1. AgAlTe2 (space group I-42d): PET-OMAD-S (machine-learned potential) mean atomic volume 30.0 Å^3/atom; vs observed: volume 29.31 Å³/atom (diffraction)
2. altaite (lead monotelluride), P = 3 GPa: LDA mean atomic volume 30.6 Å^3/atom; vs observed: PbTe (Fm-3m) at ambient pressure: volume 33.36 Å³/atom (120 K, diffraction)
3. rocksalt titanium(IV) carbide (space group #225): PBEsol near-Fermi-level density of states (DOS, window half-width ≈ 0.2 eV) 0.151 states/eV per atom, avg. Fermi velocity vF 5.580 10⁵ m/s, ħω_p (directional average) 3.598 eV, bulk resistivity × MFP, directional mean 23.51 10⁻¹⁶ Ω m²
4. rhombohedral ordered In₀.₅Ga₀.₅P (space group #166): AM05 near-Fermi-level density of states (DOS, window half-width ≈ 0.2 eV) 0.531 states/eV per atom, avg. Fermi velocity vF 7.045 10⁵ m/s
5. AlBAs2 (space group R3m), -0.8% biaxial strain in the (0001) plane: MACE-MPA-0 (machine-learned potential) mean atomic volume 18.7 Å^3/atom
6. IrCuAl2 (space group P4/mmm): PBEsol room-temperature resistivity 11.7 μΩ·cm
7. orthorhombic CSiW₂ (space group #25): PBEsol near-Fermi-level density of states (DOS, window half-width ≈ 0.2 eV) 0.491 states/eV per atom, avg. Fermi velocity vF 3.415 10⁵ m/s, shear modulus (VRH average) 99.19 GPa, VRH Young's modulus 264.4 GPa, ħω_p (directional average) 3.850 eV, bulk resistivity × MFP, directional mean 13.96 10⁻¹⁶ Ω m²
8. tetragonal lanthanum carbide: PBE bulk modulus K 96 GPa; vs observed: bulk modulus 76.3 GPa (tetragonal CaC2-type, 300 K, synchrotron powder XRD in diamond anvil cell)
9. hexagonal indium mononitride, uniaxially strained by -1% along [0001]: PBEsol C44 48.47 GPa, energy relative to the unstrained structure 0.835 meV/atom, σ (uniaxial, tension positive) -1.683 GPa, Poisson's ratio (Hill) 0.328, longitudinal sound velocity vl (polycrystalline) 5.488 km s⁻¹, shear sound speed (polycrystalline) 2.776 km s⁻¹; vs observed: InN (P63mc): C44 55 GPa (film, grazing-incidence inelastic x-ray scattering)
10. cubic boron nitride (BN) (space group #216): GFN1-xTB (tight binding) (remark: without LO-TO splitting) highest phonon wavenumber at q = 0 (without LO–TO splitting) 1007 cm-1; vs observed: highest zone-centre phonon 1054 cm⁻¹
11. hcp metallic lithium: MEAM (force field) mean atomic volume 21.3 Å^3/atom; vs observed: volume 21.34 Å³/atom (78 K, diffraction)
12. trigonal ordered Cd₀.₅Hg₀.₅Te (space group #156): PET-OMAD-S (machine-learned potential) (remark: without LO-TO splitting) highest phonon wavenumber at q = 0 (without LO–TO splitting) 143 cm-1